Calculated properties

Within r²SCAN, a (110) slab of D8m Mo₅Si₃ is found to have a work function of 4.8 eV.
Within r²SCAN, AgCuSiTe₃ (space group Cc) (temperature: 300) is found to have a r2SCAN Boltzmann-transport lattice thermal conductivity κl along the best-conducting direction at 300 K of 1.80 W/m·K, a directionally averaged lattice thermal conductivity κl at 300 K for a monoisotopic composition (Peierls–Boltzmann equation, r2SCAN) of 1.72 W/m·K, a fractional four-phonon contribution to the inverse lifetime of heat-carrying phonons at 300 K from Boltzmann transport theory at the r2SCAN level of 17.0 %, a cutoff MFP giving half of the total lattice thermal conductivity at 300 K by the BTE with the r2SCAN meta-GGA of 112.9 nm, a r2SCAN phonon thermal conductivity in the a direction at 300 K from Boltzmann transport theory of 1.76 W/m·K and a lattice contribution to the thermal conductivity along b at 300 K (Boltzmann transport, r2SCAN meta-GGA) of 1.62 W/m·K.
YInS₂ (space group R-3m) was studied in HSE06 with spin-orbit coupling where it matters, at 300 K, where its conduction-band DOS effective mass from HSE06 equals 2.00 m_e.
SrP₃ (space group C2/m) was studied in r²SCAN, where its V/N equals 22 A^3/atom.
Rb₃KBa₄Ti₄Nb₄O₂₄ (space group P3m1) was studied in r²SCAN, where its static k value equals 33.
Gd₂Au₄O₉ (space group P4₂/mnm) was studied in HSE06, on the structure from r2SCAN, of the electrons alone, at long wavelengths, where its HSE06-calculated refractive-index anisotropy Δn equals 0.608 and its n_HSE06 equals 2.332.
In the lab, Th3As4 (I-43d) shows a thermal conductivity of 5.44 W/(m K). Within r²SCAN, Th₃As₄ (space group I-43d) (temperature: 300) is found to have a c-axis phonon thermal conductivity κph at T = 300 K (Boltzmann transport equation, r²SCAN meta-GGA) of 3.26 W/m·K.
Within r²SCAN, the (101) surface of MoRuB4 (space group Pmmn) is found to have a specific surface energy of 2.8 J m⁻².
InGa₂AlS₄ (space group P3m1) was studied in r²SCAN, where its mass density equals 3.59 g/cm³, its E_hull (compound itself excluded from the hull) equals 94 meV atom⁻¹ and its cohesive energy of the solid equals 3.74 eV/atom.
A (10-11) slab of LuCuZn₂Te₄ (space group R3m) was studied in r2SCAN+rVV10 (remark: may be polar), where its specific surface energy equals 0.6 J m⁻².
Within r²SCAN, Mg₂CoH₄ (space group Fd-3m) is found to have a mass density of 2.92 g/cm³, an E_hull (compound itself excluded from the hull) of 401 meV atom⁻¹, a cohesive energy of the solid of 2.37 eV/atom and a density of states at the Fermi level of 0.19 per eV per atom.
Ra₂SiSb₄ (space group I-42d) (temperature: 300, bands: hse06, carriers: electrons, doping: 19) was studied in r2SCAN's bands fitted to HSE06's (with spin-orbit coupling), where its input bandgap (HSE06+SOC) equals 0.67 eV.
LaY₃Rh₄Te₄ (space group P-43m) (temperature: 300) was studied in Boltzmann equation in PET-MAD, on a structure that the potential relaxed and DFT didn't, where its κC/(κP + κC) at 300 K (phonon BTE, ML potential) equals 8.37 %, its relative weight of the four-phonon channel in the scattering of phonons that carry heat, from MLIP-based Boltzmann transport at 300 K equals 7.2 %, its cutoff MFP giving half of the total lattice thermal conductivity at 300 K by the BTE with a machine-learned force field equals 16.8 nm, its aa component of the lattice thermal conductivity tensor at 300 K (phonon Boltzmann equation, ML interatomic potential) equals 3.02 W/m·K, its lattice thermal conductivity along the b axis at 300 K from the Boltzmann transport equation with a machine-learning potential equals 3.02 W/m·K and its c-axis lattice thermal conductivity at 300 K from the Boltzmann transport equation with a machine-learned potential equals 3.02 W/m·K.
Within r²SCAN, PdBr2 (space group P21/c) is found to have a bulk modulus B of 12 GPa.
Within HSE06, BaSrInSbO₆ (space group P2₁) is found to have a calculated direct gap Eg^dir of 3.22 eV, a mass density of 6.72 g/cm³ and an E_hull (compound itself excluded from the hull) of 12 meV atom⁻¹.
Experimentally, MnS (F-43m) has a volume of 21.95 Å³/atom (diffraction). β-MnS was studied in HSEsol, where its V/N equals 21 A^3/atom.
AlWO₄ (space group C2/m) (temperature: 300) was studied in r²SCAN, where its r2SCAN Boltzmann-transport lattice thermal conductivity κl along the best-conducting direction at 300 K equals 45.94 W/m·K, its directionally averaged lattice thermal conductivity κl at 300 K for a monoisotopic composition (Peierls–Boltzmann equation, r2SCAN) equals 33.55 W/m·K, its fractional four-phonon contribution to the inverse lifetime of heat-carrying phonons at 300 K from Boltzmann transport theory at the r2SCAN level equals 2.4 %, its cutoff MFP giving half of the total lattice thermal conductivity at 300 K by the BTE with the r2SCAN meta-GGA equals 73.4 nm, its r2SCAN phonon thermal conductivity in the a direction at 300 K from Boltzmann transport theory equals 25.50 W/m·K and its lattice contribution to the thermal conductivity along b at 300 K (Boltzmann transport, r2SCAN meta-GGA) equals 45.94 W/m·K.
Within r²SCAN, ZrMnCo₄ZnSn (space group P4/mmm) is found to have a bulk modulus B of 131 GPa.
Experiment gives Be2SiO4 (R-3) a formation enthalpy of -2117 kJ/mol (298 K, NIST-JANAF thermochemical tables). Within r²SCAN, phenakite (Be₂SiO₄) is found to have an E_f of -3.0 eV/atom.
Within r2SCAN+rVV10, a (101) slab of ordered SbBr₂.₅Cl₀.₅ (space group P1) is found to have a specific surface energy of 0.1 J m⁻².
HfOS (space group R-3m) was studied in r2SCAN+rVV10, where its shear elastic modulus equals 34 GPa and its Young's modulus equals 85 GPa.
Within r2SCAN+rVV10, ordered Mg₀.₅Cd₀.₅P₂ (space group F222) is found to have a bulk modulus B of 54 GPa.
TiNb₃Te₃I₅ (space group Cm) was studied in r2SCAN+rVV10, where its V/N equals 30 A^3/atom.
Within r2SCAN, static, by perturbation theory, Cd₂GeTe₄ (space group I-4) is found to have a static Kurtz–Perry effective NLO coefficient dKP of 167.67 pm/V and a largest static nonlinear optical coefficient d for parallel polarisations of 229.09 pm/V.